Calculated properties

HSE06 hybrid DFT gives scheelite-type WPbO4 a computed smallest direct gap of 4.55 eV. As measured, it has an optical gap of 4.3 eV (exciton peak from polarized reflectivity). r²SCAN+rVV10 predicts that W2PbBaO8 (space group #82) has a magnetic moment per atom of 0.00 μ_B/atom.